DFT results

With HSE06+D3, we obtain for Te₂Se in R3m ((0001)-plane biaxial strain: +2.4%, cell clamped out of plane) a calculated E_gap of 0.57 eV. With HSE06+D3(BJ), we obtain for Hf₂ZrNbS₈ in P3m1 (-0.8% axial strain in the [1-100] direction) a calculated E_gap of 0.00 eV. Calculations on LiNbCoAl in F-43m (-0.8% axial strain in the [110] direction) with HSE06 hybrid DFT yield a calculated E_gap of 0.96 eV. With WC, we obtain for Y₄O₃ in I4/mmm a calculated E_gap of 0.00 eV. Calculations on YPd₄Cu₂Si in R-3m (ε_biax = -1.5% in the (0001) plane) with v2-sregTM yield a calculated E_gap of 0.00 eV. Calculations on LaFe₂Sn in P6₃/mmc with PBEsol+SOC yield a calculated E_gap of 0.00 eV. With DD-RSH-CAM, we obtain for Li₅HF₄ in R-3m (remark: doubtful: the k-mesh, or the interpolation on it, may be too coarse) a calculated E_gap of 9.21 eV. Calculations on TiPtAl₂ in P2₁/m with r2SCAN meta-GGA yield a calculated E_gap of 0.00 eV. With r2SCAN meta-GGA, we obtain for Sn₂ZnBi₂ in I4/mmm a calculated E_gap of 0.00 eV. With DFT (PBEsol), we obtain for alpha-Li₃N (ε_biax = +1% in the (0001) plane) a calculated E_gap of 1.06 eV. As measured, unstrained Li3N (P6/mmm) has a band gap of 2.2 eV (300 K). Calculations on WCo₇ in Fm-3m (ε_biax = -1% in the (001) plane) with PBEsol+DMFT yield a calculated E_gap of 0.00 eV. With GW (G0W0@PBEsol), we obtain for rutile SnO₂ in P4₂/mnm a calculated E_gap of 2.43 eV. Measurements on it find a band gap of 3.5 eV (approximate). Calculations on Hf₂ZrVN₄ in Pmmm with DFT-LDA yield a calculated E_gap of 0.00 eV. Calculations on InAlS₃ in R3c (ε_biax = -1% in the (0001) plane) with HSE06@PBE yield a calculated E_gap of 2.73 eV. Calculations on Hf2SnGeO8 in Immm with r²SCAN0 yield a calculated E_gap of 4.91 eV. Calculations on MgZn3Te4 in P-4m2 with r2SCAN meta-GGA yield a calculated E_gap of 1.97 eV. As measured, MgZn3Te4 (alloy, F-43m) has a band gap of 2.4 eV (UV-vis-NIR transmittance). With DFT (PBEsol), we obtain for Ca₃TaO₆ in C2/m (ε_biax = +3% in the (100) plane) a calculated E_gap of 0.00 eV. Calculations on antiperovskite Cu₄N with revTPSS yield a calculated E_gap of 0.00 eV. Calculations on Y₂PtZn in P4/mmm (lattice fixed to that of Y₂NiZn) with HSE06 hybrid DFT yield a calculated E_gap of 0.00 eV. With HISS, we obtain for Sr₂Pd₃CuBi₄ in P-4m2 (-2.4% axial strain in the [100] direction) a calculated E_gap of 0.00 eV. Calculations on hcp Ar with vdW-DF3-opt2 yield a calculated E_gap of 8.39 eV. In the lab, Ar (solid) shows a band gap of 14.2 eV (ionization to conduction band bottom). With r²SCAN+D3(BJ), we obtain for Ti₃S₄Te₂ in P-3m1 (ε_biax = -1.5% in the (0001) plane) a calculated E_gap of 0.00 eV. With mBEEF, we obtain for Sc₃SiS₂ in Immm (ε_biax = +0.5% in the (001) plane) a calculated E_gap of 0.00 eV. With DFT (PBEsol), we obtain for SrInCuS₂Se in Cmcm a calculated E_gap of 0.31 eV.